Simulation summary

* Si3P4 (#173): revPBE+D3(BJ) mh* (harmonic average over directions) 0.533 m_e
* Sn2LaKO6 (#38), +2% biaxial strain in the (010) plane: GGA-PBEsol calculated direct gap Eg,dir 1.030 eV
* ordered PbZr0.5Ti0.5O3 (#107), +1.6% uniaxial strain along [001]: GGA-PBE strain energy 0.116 meV/atom, tension-positive uniaxial stress 0.161 GPa
* W2InAgO8 (#13): PBE0@PBE calculated band-gap energy 4.66 eV [experimental value: W2InAgO8 (P2/c): band gap 3.12 eV (nanostructure, UV-vis diffuse reflectance)]
* rock-salt ZnS (Fm-3m): optB88-vdW shear modulus (VRH average) 47.03 GPa, Young's modulus E in the Hill approximation 119.8 GPa, second-order elastic constant C11 141.7 GPa, second-order elastic constant C12 61.45 GPa, second-order elastic constant C44 52.27 GPa, Poisson's ratio (Hill) 0.274 [experimental value: ZnS (phase not stated): Young's modulus 74.5 GPa (FLIR grade), Poisson's ratio 0.29; ZnS (sphalerite, F-43m): shear modulus 32.3 GPa (isotropic polycrystalline average)]
* SnTiBa2O6 (#123), +3% biaxial strain in the (110) plane, other dimensions held: GGA-PBEsol (remark: doubtful) strain energy 25.57 meV/atom
* BiAlPd2V4 (#8): PET-OMat-S (machine-learned potential) V/N 15.7 Å3/atom
* Ba2NiMoSe6 (Fm-3m): AM05 calculated band-gap energy 0.00 eV
* Al4ZnAg2Pd (#38), +0.8% biaxial strain in the (010) plane: WC (remark: doubtful) strain energy 0.962 meV/atom
* ordered Cs1.5Rb0.5LiInI6 (#160): r²SCAN mass per unit volume 4.431 g/cm3, mean distance to the closest neighbouring atom 3.164 Å, unit-cell edge length a 8.346 Å, length of lattice vector c 41.94 Å, mean I-site bond distance (CN = 2) 2.962 Å
* AlMo4Mg (#12), +2.4% biaxial strain in the (001) plane: PBE+SOC D(E) averaged from about 0.2 eV below to about 0.2 eV above EF 0.771 states/eV per atom
* ordered PdIn0.5Al1.5 (#42), -1% biaxial strain in the (100) plane: GGA-PBEsol V/N 16.8 Å3/atom